Bulk modulus, by material and method

LaPO4 (P21/c): calculated: PBE 102 GPa; HSE06 111 GPa; AM05 107 GPa; PBEsol 114 GPa; r²SCAN+rVV10 122 GPa; PBE0 112 GPa; r²SCAN 116 GPa; optB88-vdW 114 GPa | experiment: 125 GPa (single crystal, high-pressure single-crystal X-ray diffraction); 99 GPa (monazite)
magnesite (MgCO3) (R-3c): calculated: r²SCAN 117 GPa; PBE 103 GPa; PBE0 113 GPa; PBEsol 113.4 GPa; PET-OMAD, Reuss's bound at 300 K, on a structure that the potential relaxed and DFT didn't 98.5 GPa; HSE06 113 GPa; LDA 126 GPa; HSEsol, Reuss's bound, as under hydrostatic pressure 115 GPa | experiment: 100 GPa; 103 GPa (calcite structure, powder, 300 K, high-pressure synchrotron XRD)
rutile GeO2 (P42/mnm): calculated: PET-OMAD-S+D3(BJ) (machine-learned potential) 235.4 GPa; r²SCAN 252 GPa; PBE0 255 GPa; PBE 202 GPa; MACE-MPA-0+D3(BJ) (machine-learned potential) 215.4 GPa; r²SCAN+D3(BJ)-ATM 256.4 GPa; PBEsol 229.6 GPa; LDA 252 GPa | experiment: 258 GPa (argutite, isothermal); 259 GPa (single crystal, ultrasonics)
L21 LuAu2In: calculated: r²SCAN 109 GPa | experiment: 112.5 GPa (powder)
hexagonal LuH3: calculated: r²SCAN 89.8 GPa | experiment: 90 GPa (hexagonal (hcp metal sublattice), pressure derivative fixed at 4, equation of state fit)
Th3P4 (I-43d): calculated: r²SCAN 111 GPa | experiment: 126 GPa
LiNbO3-type MnTiO3: calculated: r²SCAN+U 172 GPa; HSE06 168 GPa; r²SCAN+U+rVV10 180 GPa; r²SCAN 173 GPa | experiment: 158 GPa (LiNbO3 type, MnTiO3 II); 179 GPa (powder, 300 K, X-ray diffraction in a diamond anvil cell)
MnTe2 (Pa-3): calculated: PBE 46.82 GPa; PET-OMat-S (machine-learned potential) 63.3 GPa | experiment: 32.4 GPa (pyrite); 34.6 GPa (high-pressure neutron powder diffraction)